{"compound": "InAlAsSb", "space_group": "R3m", "method": "PET-OMat-S (machine-learned potential)", "volume per atom [Å^3/atom]": 30}
{"compound": "Fe4Co", "space_group": "R-3m", "method": "MEAM (force field)", "volume per atom [Å^3/atom]": 12}
{"compound": "MoC", "space_group": "F-43m", "method": "GGA-PBEsol", "volume per atom [Å^3/atom]": 12}
{"compound": "Ti4Ge2Ni3Si3", "space_group": "C2", "method": "MACE-MPA-0 (machine-learned potential)", "volume per atom [Å^3/atom]": 14}
{"compound": "ScInN2", "space_group": "R-3m", "method": "PET-OMAD-S+D3(BJ) (machine-learned potential)", "volume per atom [Å^3/atom]": 12}
{"compound": "TeSe8", "space_group": "P1", "method": "SevenNet-l3i5+D3(BJ) (machine-learned potential)", "remark": "doubtful: it relaxed to a cell whose proportions differ from the given one's by over 8%", "volume per atom [Å^3/atom]": 26}
{"compound": "InGa2Al3As4P2", "space_group": "P1", "method": "GGA-PBEsol", "volume per atom [Å^3/atom]": 23}
{"compound": "Hf2TiMoC4", "space_group": "C2/m", "method": "PET-OMat-S (machine-learned potential)", "volume per atom [Å^3/atom]": 11}
{"compound": "CeTiS2", "space_group": "R-3m", "method": "GGA-PBEsol", "volume per atom [Å^3/atom]": 18}
{"compound": "RhGe", "space_group": "Pnma", "method": "GGA-PBE", "volume per atom [Å^3/atom]": 16, "experiment": "volume 15.01 Å³/atom (diffraction)"}
{"compound": "Sr2HfSnO6", "space_group": "I4/m", "method": "GGA-PBE", "volume per atom [Å^3/atom]": 14}
{"compound": "Cu3TaS2Te2", "space_group": "Cmm2", "method": "GGA-PBE", "volume per atom [Å^3/atom]": 24}
{"compound": "Fe3NiAs8", "space_group": "P2/m", "method": "GGA-PBE", "volume per atom [Å^3/atom]": 16}
{"compound": "NaI", "space_group": "Fm-3m", "method": "r2SCAN meta-GGA", "volume per atom [Å^3/atom]": 34, "experiment": "volume 33.90 Å³/atom (diffraction)"}
{"compound": "alpha-TiO", "space_group": "C2/m", "method": "GGA-PBEsol", "volume per atom [Å^3/atom]": 10, "experiment": "volume 10.80 Å³/atom (diffraction)"}
{"compound": "HfTiV2O8", "space_group": "P1", "method": "GGA-PBEsol", "volume per atom [Å^3/atom]": 10}